Computed values

DFT-r2SCAN gives Pt₃Ni (space group R3̄m) a net spin moment of 0.43 μB per atom. MGGAC predicts that MnPdNiGa (100) (space group I4̄m2) (slab thickness = 5.7 Å) has a net spin moment of 1.19 μB per atom. DFT-PBEsol gives CrNi₃S₄ (space group P4̄3m) a net spin moment of 0.00 μB per atom. MS2 gives Co4AlB (space group I422) a net spin moment of 0.92 μB per atom. r2SCAN+rVV10 predicts that Fe₃As (111) (space group Pm3̄m) (slab thickness = 4.1 Å) has a net spin moment of 2.23 μB per atom. DFT-PBEsol gives Pt6Ni5Zn (space group Immm) a net spin moment of 0.40 μB per atom. DFT-r2SCAN gives Co₂Al₃ (101) (space group I4/mmm) (slab thickness = 8.6 Å) a net spin moment of 0.36 μB per atom. DFT-PBEsol gives CsReF₆ (112̄0) (space group R3̄) (slab thickness = 12.1 Å) a net spin moment of 0.25 μB per atom. DFT-r2SCAN predicts that NaFeO₆I (112̄0) (space group P312) (slab thickness = 10.0 Å) has a net spin moment of 0.44 μB per atom. DFT-r2SCAN gives UAsS (space group P4/nmm) a net spin moment of 0.84 μB per atom. Experiment gives UAsS (P4/nmm) a saturation moment per atom of 0.39 μB (4.2 K, spontaneous moment from easy-axis magnetisation). DFT (LDA) predicts that ordered CrSeCl₀.₅I₀.₅ (space group Pmm2) has a net spin moment of 1.00 μB per atom. DFT-HSE06 gives a thin film exposing the (100) face of YMnFeGe₂ (ca. 8 Å thick, outermost manganese exchanged for chromium) a net spin moment of 1.23 μB per atom. DFT-PBEsol predicts that HfZr₃VN₅ (110) (space group I4mm) (slab thickness = 6.7 Å) (remark: not the ground state) has a net spin moment of 0.07 μB per atom. rVV10 predicts that a two-dimensional crystal of VSnSSe₃ (space group Pm) (2-layer-thick film) (remark: doubtful: the cells may differ in a second way, such as a distortion that only some of them made, so their differences needn't come from the stated change) has a net spin moment of 0.14 μB per atom. DFT-PBEsol predicts that YbFe₄Ge₂ (100) (space group P4₂/mnm) (slab thickness = 10.6 Å) has a net spin moment of 0.73 μB per atom. DFT-r2SCAN gives VWO₅ (space group P4/n) a net spin moment of 0.14 μB per atom. DFT-r2SCAN gives RhCoPt₂ (112̄0) (space group R3̄m) (slab thickness = 5.4 Å) a net spin moment of 1.15 μB per atom. DFT-HSE06 gives MnPt₂Sn₄ (0001) (space group R3̄m) (slab thickness = 9.1 Å) a net spin moment of 0.56 μB per atom. DFT-HSE06 predicts that Mn₅Fe₂Ni₃ (110) (space group P4/mmm) (slab thickness = 4.0 Å) has a net spin moment of 2.93 μB per atom. HISS gives a (010) film of Co5Pt6Cu (about 11 Å thick ({110} on the underlying tetragonal axes), with Fe for the outermost Co) (remark: doubtful: the cells may be in different spin or electronic states, so their differences needn't come from the stated change) a net spin moment of 1.34 μB per atom. r2SCAN+rVV10 predicts that VCrMnGe (110) (space group F4̄3m) (slab thickness = 8.1 Å) (remark: doubtful) has a net spin moment of 0.93 μB per atom. DFT-PBEsol predicts that SmRh₂B₂C (100) (space group I4/mmm) (slab thickness = 3.8 Å) has a net spin moment of 0.90 μB per atom. WC predicts that RuCoNi₂ (space group P6̄m2) has a net spin moment of 0.67 μB per atom. DFT-PBEsol gives Fe₅Co₄Ge (100) (space group C2/m) (slab thickness = 11.5 Å) a net spin moment of 1.84 μB per atom. DFT-PBEsol predicts that the (100) surface of Pd5Ni7 (space group C2/m) (11.7 Å film) has a net spin moment of 0.56 μB per atom. r2SCAN+D3(BJ) gives a sheet of HfVS2Se2 (space group Cm) (2 layers) a net spin moment of 0.18 μB per atom. PBEsol+SOC predicts that MoCo₈ (001) (space group I4/mmm) (slab thickness = 3.5 Å) (remark: doubtful) has a net spin moment of 1.24 μB per atom. DFT-HSE06 predicts that BaMn₂Bi₂ (100) (space group I4/mmm) (slab thickness = 4.5 Å) (remark: not the ground state) has a net spin moment of 1.95 μB per atom. DFT-r2SCAN predicts that FeCoNi₂ (space group P3̄m1) has a net spin moment of 1.52 μB per atom. r2SCAN+rVV10 predicts that Co₆BSn₂ (space group Fm3̄m) has a net spin moment of 0.41 μB per atom. optPBE-vdW gives ordered Re₃Fe₃Al₀.₅Ga₁.₅ (space group Fmm2) a net spin moment of 0.77 μB per atom. DFT-HSE06 predicts that a thin film exposing the (001) face of SrMgZn (around 8 Å in thickness, indices relative to the ordered structure's axes, outermost Sr exchanged for Eu) has a net spin moment of 2.42 μB per atom.